antiperovskite Mn3SnN (Pm-3m): calculated and measured properties

Lattice constant a
- calculated, r²SCAN: 4.101 Å
- measured: 4.06 Å (cubic, 298 K)
- measured: 4.059 Å (295 K)

Net moment
- calculated, MS0: 2.058 μB/atom
- calculated, LDA: 1.4 μB/atom
- calculated, WC: 1.861 μB/atom
- calculated, PBEsol: 0.483 μB/atom
- calculated, HSE06: 2.739 μB/atom
- calculated, PBEsol+SOC: 1.821 μB/atom
- calculated, r²SCAN+rVV10: 2.067 μB/atom
- calculated, HSEsol: 2.705 μB/atom
- calculated, r²SCAN: 0 μB/atom
- measured: 0.396 μB (saturation moment per atom, perovskite, ferromagnetic, per Mn atom)